Computed values

Crystal & Symmetry & Case & lab value & Method & Remark & Result \\
\hline
MoWNb$_2$Se$_8$ & #25 & neutral Nb vacancy (site 2 of 2), 24 atoms per supercell & - & optB88-vdW & doubtful: the cells may differ in a second way, such as a distortion that only some of them made, so their differences needn't come from the stated change & density of states within about 0.4 eV of the Fermi level 0.569 states/eV per atom \\
TiZrBa$_2$O$_6$ & #225 & neutral Zr vacancy, relative to the pure elements, supercell of 40 atoms & - & r2SCAN+rVV10 & - & defect formation energy 16.76 eV \\
CdCl$_2$ & #166 & - & volume = 24.94 Å³/atom (diffraction) & PBE+D3 & - & volume 25.5 Å³ per atom \\
Pb2Sn4Se3Te3 & P2/m & - & - & PBEsol & - & shortest distance between two atoms 2.980 Å \\
TiIrO4 & P-421m & neutral Ti vacancy, 24-atom cell, from the pure elements & - & PBEsol & - & defect formation energy 10.00 eV \\
TiZrO$_4$ (001) & #13 & t$_{film}$ = 5.1 Å & - & PBEsol & - & mean distance to the nearest neighbour 1.934 Å; distance between the film's outermost nuclei 3.499 Å; shortest distance between two atoms 1.888 Å \\
SnGe$_2$Si$_5$ & #8 & - & - & AM05 & doubtful & mean electron mass 0.25 electron masses \\
SnPb3O4 & I4mm & sheet, 3 layers & - & rVV10 & - & mean distance to the nearest neighbour 2.294 Å; height between the outermost atoms 12.65 Å; mean spacing of the layers 5.090 Å \\
Pt6ZnAl & P4/mmm & - & - & PBEsol & - & density of states within about 0.4 eV of the Fermi level 0.681 states/eV per atom \\
YScN2 & C2/m & C substituting for N (next to 2 Sc and 4 Y), 25% C & - & PBE & doubtful & net spin moment of the cell 0.138 μB; largest spin moment on one atom 0.060 μB \\
InSe & #160 & - & smallest direct gap = 1.35 eV (rhombohedral) & HSE06@PBE & - & computed smallest direct gap 0.887 eV \\
HfTiO4 & C2/m & (100) surface, 12.2 Å film & HfTiO4 (orthorhombic, Pbcn): optical gap = 3.42 eV (film, as deposited, indirect allowed transition, XPS Hf:Ti 0.48:0.52, optical absorption) & PBE+U & - & computed band gap 2.40 eV \\
Heusler AlFe$_2$V (110) & - & t$_{film}$ = 8.0 Å & - & PBEsol & doubtful & density of states within about 0.2 eV of the Fermi level 0.979 states/eV per atom \\
HfSiO4 & C2 & - & HfSiO4 (I41/amd): volume = 10.73 Å³/atom (diffraction) & PBE & - & volume 19.7 Å³ per atom \\
BiZn (010) & #61 & t$_{film}$ = 7.9 Å & - & PET-OMAD-S (machine-learned potential) & - & surface energy 0.10 J/m² \\
TiZrSi$_4$ & #59 & - & - & PET-MAD-S 1.6 (machine-learned potential) & - & volume 15.4 Å³ per atom \\
Te$_2$GeO$_6$ (010) & #14 & t$_{film}$ = 13.8 Å & - & PBEsol & - & electron affinity 4.22 eV \\
SnZnO$_3$ (100) & #12 & t$_{film}$ = 12.6 Å & - & rigid-ion Morse (force field) & - & surface energy 1.03 J/m² \\
SnCoCl$_6$ & #146 & freestanding sheet, 2L & - & LDA & - & net moment 0.38 μB per atom \\
orthorhombic BaCl2 & Pnma & (001) surface, 9.4 Å film & - & rev-vdW-DF2 & doubtful: it includes the strain energy of another functional's geometry & surface energy 0.37 J/m² \\
CrReO4 & P-43m & N substituting for O, 3.12% N & - & PBEsol & doubtful: the moment doesn't fit the electron count, so bands are partly filled on this k-mesh & net spin moment of the cell 36.85 μB; largest spin moment on one atom 2.904 μB \\
Ti2CN & R-3m & (11-20) surface, 9.1 Å film & - & PBE & - & work function 3.63 eV \\
ZrWS$_2$Te$_2$ & #187 & - & - & optB88-vdW & - & density of states within about 0.4 eV of the Fermi level 0.570 states/eV per atom \\
Sc$_2$AgNaTe$_2$Se$_2$ & #123 & - & - & r²SCAN & - & density of states within about 0.4 eV of the Fermi level 0.260 states/eV per atom \\
Zn2TiO4 & P4322 & - & Zn2TiO4 (cubic inverse spinel, Fd-3m): optical gap = 3.44 eV (direct Tauc plot, phase assigned within multiphase powder, diffuse reflectance Tauc plot) & r²SCAN & - & computed widest gap near the Fermi level 2.778 eV; computed gap between filled and empty levels 2.778 eV \\
MnAu2 & I4/mmm & (001) surface, 13.0 Å film & - & PBEsol & - & net moment 1.38 μB per atom \\
In & I4/mmm & - & plasma energy = 10.9 eV (unrestricted Drude plus two-Lorentz fit) & PBE & - & density of states within about 0.4 eV of the Fermi level 0.452 states/eV per atom; Drude plasma energy (mean over directions) 10.04 eV; Drude plasma energy (in the basal plane) 10.13 eV; Drude plasma energy (along c) 9.857 eV; resistivity times mean free path, ρλ (mean over directions) 7.515 10⁻¹⁶ Ω m²; resistivity times mean free path, ρλ (in the basal plane) 7.345 10⁻¹⁶ Ω m² \\
rutile RuO$_2$ & - & - & a = 4.51, c = 3.11 Å (tetragonal), density = 6970 kg/m³ (tetragonal, 298 K) & PBE & - & lattice constant a 4.526 Å; lattice constant c 3.120 Å; density 6.915 g/cm³; mean distance to the nearest neighbour 1.956 Å; shortest distance between two atoms 1.956 Å \\
AuAg & R-3m & (11-20) surface, 7.3 Å film & - & PBE & - & work function 4.55 eV \\
AlInSb$_2$ & #160 & - & - & SevenNet-0 (machine-learned potential) & - & volume 33.2 Å³ per atom \\
alpha-Sn & Fd-3m & - & C11 = 69 GPa (inelastic neutron scattering), C12 = 33 GPa (inelastic neutron scattering data), C44 = 36.2 GPa (inelastic neutron scattering); Sn (I41/amd): shear modulus = 18.4 GPa (cast); Sn (β, I41/amd): Young's modulus = 50 GPa (298 K) & PBE & - & density of states within about 0.4 eV of the Fermi level 0.106 states/eV per atom; shear modulus (Hill average) 20.54 GPa; Young's modulus (Hill average) 51.74 GPa; elastic constant C11 55.14 GPa; elastic constant C12 26.24 GPa; elastic constant C44 25.99 GPa \\
MgZnO2 & R-3m & (11-20) surface, 9.1 Å film & - & LDA & - & ionization potential 5.20 eV \\